First-principles data

| crystal | symmetry | system | theory | remark | result | measured |
|---|---|---|---|---|---|---|
| HfTiSe2Te2 | - | sheet, on the lattice of HfZrSe2Te2 | GGA-PBE | - | computed band gap 0.00 eV | - |
| BiF3 | Pm-3m | - | PET-OMAD-S (machine-learned potential) | - | bulk modulus 65 GPa | - |
| rhombohedral manganese selenophosphate (MnPSe₃) | R3̄, #148 | under an applied pressure of 2 GPa | HSE06 | - | computed smallest direct gap 2.056 eV; largest spin moment on one atom 4.426 μB | MnPSe3 (R-3) at ambient pressure: band gap = 2.5 eV; MnPSe3 (layered rhombohedral, R-3) at ambient pressure: ordered moment = 4.666 μB (powder, for Mn, 15 K, neutron magnetic PDF) |
| monoclinic NaFeS₂O₈ | C2/m, #12 | - | PET-OMat-S (machine-learned potential) | - | bulk modulus 38 GPa | - |
| stishovite (silicon dioxide) | - | uniaxial strain ε = +1.2% along [110] | HSE06@PBE | - | computed band gap 7.05 eV | unstrained SiO2 (P42/mnm): optical gap = 8.75 eV (single crystal, 290 K, optical absorption threshold) |
| tetragonal ordered Hf₀.₅Ti₀.₅N | P4/mmm, #123 | - | GGA-PBE | - | elastic constant C13 116.9 GPa; elastic constant C33 587.9 GPa; elastic constant C44 141.4 GPa; Poisson's ratio (Hill average) 0.234; longitudinal speed of sound in a polycrystal 7.123 km/s; transverse speed of sound in a polycrystal 4.195 km/s | - |
| rhombohedral Zr₂WSiO₈ | R3m, #160 | +2.25% [0001] uniaxial strain, lateral dimensions fixed | r²SCAN | - | mean distance to the nearest neighbour 1.791 Å; shortest distance from Zr to its first shell of neighbours 1.979 Å; longest distance from Zr to its first shell of neighbours 2.013 Å | - |
| monoclinic GeSn₃S₅Se₃ | Pm, #6 | +1.6% biaxial strain parallel to (001) | LDA | doubtful: the gap is so narrow that the bands may be inverted | hole mass (harmonic mean over directions) 0.506 m_e | - |
| hexagonal tungsten triselenide (WSe₃) | P6/mmm, #191 | - | GFN1-xTB (tight binding) | - | volume 31.9 Å³/atom | - |
| bismuth(III) telluride (Bi₂Te₃) | - | atomically thin sheet | RPBE+D3 | - | electron affinity 4.22 eV | - |
| trigonal MgCd₂SSe₂ | P3̄m1, #164 | - | GGA-PBEsol | doubtful: the gap is so narrow that the bands may be inverted | electron effective mass 0.21 m_e | - |
| rhombohedral arsenic(III) iodide (AsI₃) | R3̄, #148 | uniaxial strain ε = -0.8% along [11̄00] | r²SCAN+D3(BJ) | - | energy relative to the unstrained cell 0.203 meV/atom; uniaxial stress, positive in tension -0.192 GPa | - |
| Mo₃S₅Te | - | atomically thin sheet | GGA-PBE | doubtful | ionization potential 5.49 eV | - |
| orthorhombic boron orthophosphate (BPO₄) | I222, #23 | uniaxial strain ε = -1.5% along [100] | PBE+D3(BJ) | - | electron effective mass 0.59 m_e | - |
| tetragonal FePt₂ | I4/mmm, #139 | - | r²SCAN | without LO-TO splitting | highest zone-center phonon 263 cm-1 | - |
| orthorhombic WZr₂TaSi₄ | Pmmm, #47 | - | GGA-PBEsol | - | formation energy -0.33 eV/atom | - |
| SnGeO2 | - | sheet, +2.4% uniaxial strain along a shortest lattice vector, other dimensions held | MACE-MPA-0 (machine-learned potential) | - | energy relative to the unstrained cell 1.336 meV/atom; uniaxial stress, positive in tension 0.523 N/m | - |
| orthorhombic HfSi₃C₂Ge₂ | Pmm2, #25 | - | PET-MAD-S 1.6 (machine-learned potential) | - | bulk modulus 117 GPa | - |
| InGaSSe | P-6m2 | -2% uniaxial strain along [0001] | PBE+D3(BJ) | - | computed band gap 0.49 eV | - |
| orthorhombic ordered Ge₀.₅Si₀.₅O₂ | C222₁, #20 | shear strain of +2.4% between the [010] and [100] directions | GGA-PBE | - | energy relative to the unstrained cell 0.697 meV/atom; shear stress 0.629 GPa | - |
| trigonal ordered Ge₀.₁₂₅Si₀.₈₇₅C | P3m1, #156 | - | GFN1-xTB (tight binding) | - | computed band gap 2.18 eV | - |
| tetragonal LiLaTi₂O₆ | I4̄2m, #121 | under an applied pressure of 6 GPa | GGA-PBEsol | doubtful | hole mass (harmonic mean over directions) 2.642 m_e | - |
| rhombohedral In₂CTe | R3̄m, #166 | under an applied pressure of 1.5 GPa | GGA-PBE | - | lattice constant a 3.669 Å; lattice constant c 21.12 Å; density 7.471 g/cm³; mean distance to the nearest neighbour 2.612 Å; shortest distance from In to its first shell of neighbours 2.436 Å; longest distance from In to its first shell of neighbours 2.436 Å | - |
| cubic MnFe₂Ge | Fm3̄m, #225 | - | GGA-PBEsol | - | density 8.974 g/cm³; mean distance to the nearest neighbour 2.432 Å; lattice constant a 5.616 Å; mean distance from the Ge site to its 8 nearest neighbours 2.432 Å | - |